Cu₅Pd₇ (#12), (100) surface plane, thickness t = 3.6 Å by HSE12s → calculated bandgap 0.00 eV
HfMg₂O₄ (#12), (100) surface plane, thickness t = 5.3 Å by HISS+SOC → calculated bandgap 6.31 eV
SnV₂ (#139), (100) surface plane, thickness t = 4.8 Å by PBEsol → calculated bandgap 0.00 eV
In4GaAs5 (Cm) by HSE06 → calculated bandgap 0.49 eV [measured: In0.8Ga0.2As (alloy, zinc blende, F-43m): band gap 0.55 eV (film, 77 K, photoluminescence)]
Ga₂SSeTe (#8), (010) surface plane, thickness t = 7.8 Å by MS1 → calculated bandgap 2.12 eV
Pt₃Sc₄Sn (#25) by LDA → calculated bandgap 0.00 eV
Ag₅Cu₂ (#12), (100) surface plane, thickness t = 9.5 Å by HSE06 → calculated bandgap 0.00 eV
FeIn₆Os (#31) by WC → calculated bandgap 0.29 eV
SrPd2InSi (P4/nmm), (100) surface, 8.7 Å film by HSE06 → calculated bandgap 0.00 eV
LiZrRhSn (F-43m), (110) surface, 9.0 Å film by N12 → calculated bandgap 0.00 eV
Ga₂Ge₄Ir₄Sr (#121), (001) surface plane, thickness t = 8.9 Å by HISS → calculated bandgap 0.00 eV
Au₂Ca₅ (#15), (001) surface plane, thickness t = 11.4 Å by HSE06 → calculated bandgap 0.00 eV